DFT results

We ran HSE06 hybrid DFT on Ag2Te2Se (100) (space group C2/m) (13.8 Å film) and found that its calculated electronic band gap is 0.00 eV.
When Cd2HgTe3 (space group Pmn21) is calculated with sX-LDA, the calculated electronic band gap is 0.63 eV.
When FeB (100) (space group Cmcm) (4.2 Å film) is calculated with DFT (PBEsol), the calculated electronic band gap is 0.00 eV. Measurements on bulk FeB (Pnma) find a band gap of 0 eV (a metal, no gap).
When LaZnGe2 (space group Cmcm) is calculated with HSE12s, the calculated electronic band gap is 0.00 eV.
When CdSn5Te5S (space group Cm) is calculated with HSE06 hybrid DFT, the calculated electronic band gap is 0.52 eV.
We ran DFT-LDA on ordered Sn0.125Ge0.875Se (space group Cm) and found that its calculated electronic band gap is 0.75 eV.
When CeSi2 (space group I4_1/amd) is calculated with HSE06 hybrid DFT, the calculated electronic band gap is 0.00 eV. In the lab, it shows a band gap of 0 eV (a metal, no gap).
When CsKI2O6 (space group Pm) is calculated with rSCAN, the calculated electronic band gap is 3.16 eV.
We ran r2SCAN meta-GGA on Rb2PtAs2 (100) (space group Cmcm) (13.2 Å film) and found that its calculated electronic band gap is 0.34 eV.
We ran HSE06 hybrid DFT on Mg6Sn5Bi (001) (space group Immm) (14.5 Å film) and found that its calculated electronic band gap is 0.00 eV.
We ran HSE03+SOC on ScHf2Si2 (100) (space group P4/mbm) (14.0 Å film) and found that its calculated electronic band gap is 0.00 eV.
When AgAlO2 (110) (space group I-42d) (8.7 Å film) is calculated with HSE06 hybrid DFT, the calculated electronic band gap is 2.56 eV. Measurements on bulk AgAlO2 (β, cristobalite type) find a band gap of 2.95 eV.